Computed values

According to HSE, Pb4SnTe5 (C2/m) has a calculated energy gap of 0.92 eV. In experiments on Pb0.8Sn0.2Te (alloy, Fm-3m), the band gap is 0.21 eV (300 K, p-type, near-surface region, from extrapolation of capacitance curve, electrolyte capacitance-voltage).
At the HSE level, rhombohedral Al1 Fe4 Si2 V1 (R-3m) ((10-10) plane strained biaxially by -0.75%) shows a calculated energy gap of 1.44 eV.
According to GGA-PBEsol, HgTlGaSnBr4 (Cm) has a calculated energy gap of 1.21 eV.
According to r2SCAN+D3(BJ)-ATM, tetragonal Rh1 Si2 Ta2 (P4/mbm) has a calculated energy gap of 0.00 eV.
At the HSE level, orthorhombic Ge2 Pd1 Pt5 Si1 (Amm2) shows a calculated energy gap of 0.00 eV.
At the MS2 level, CaAl2O4 (P6322) shows a calculated energy gap of 3.47 eV.
At the LDA (VWN) level, rhombohedral Cd2 S3 Se1 Sn2 (R3m) shows a calculated energy gap of 0.00 eV.
At the DSH level, Ba3MgO4 (Cmmm) shows a calculated energy gap of 4.53 eV.
According to HSE03, tetragonal Ba2 O6 Sn1 Ta1 (P4/mmm) (at p = 8 GPa) has a calculated energy gap of 0.00 eV.
At the WC level, orthorhombic Mo1 Si2 Ta1 (Pmm2) shows a calculated energy gap of 0.00 eV.
According to HSE, rhombohedral B1 Se1 Ti1 Zr1 (R3m) has a calculated energy gap of 0.00 eV.
At the r²SCAN level, tetragonal Ru2 Sc1 Zr1 (P4/mmm) shows a calculated energy gap of 0.00 eV.
At the M06-HF level, triclinic Br2 Nb1 Te2 (P-1) ((001) plane strained biaxially by +4.5%) shows a calculated energy gap of 5.88 eV.
At the GW (G₀W₀@PBEsol) level, hexagonal molybdenum phosphide shows a calculated energy gap of 0.00 eV. As measured, it has a band gap of 0 eV (a metal, no gap).
At the HSE level, Cs2LiAuF6 (I4/mmm) (+6.75% shear strain between [110] and [001]) shows a calculated energy gap of 3.73 eV.
According to optPBE-vdW, rhombohedral Ge1 H6 K2 O6 (R-3) has a calculated energy gap of 4.07 eV.
According to HSE, orthorhombic Ag4 Al1 (Immm) has a calculated energy gap of 0.00 eV.
According to RS-DDH, rhombohedral Al1 Ga6 N7 (R3m) has a calculated energy gap of 3.47 eV.
According to r2SCAN0, Zn3S2Se (I-4m2) (-1% biaxial strain in the (100) plane) has a calculated energy gap of 3.96 eV.
At the HSE level, monoclinic Cd2 Pd6 Pt3 Tl1 (C2/m) shows a calculated energy gap of 0.00 eV.
According to SOGGA, hexagonal C1 Ga1 Hf2 (P63/mmc) has a calculated energy gap of 0.00 eV.
According to PBEsol+DMFT, orthorhombic B4 V1 Zr2 (Immm) has a calculated energy gap of 0.00 eV.
According to HSE, alpha-silver gallium oxide (-1% axial strain in the [11-20] direction) has a calculated energy gap of 2.02 eV. Experiment gives unstrained AgGaO2 (α, delafossite, R-3m) a band gap of 2.38 eV.
According to HISS+SOC, monoclinic Ag2 Li1 Na1 S4 Sr2 (Cm) has a calculated energy gap of 3.09 eV.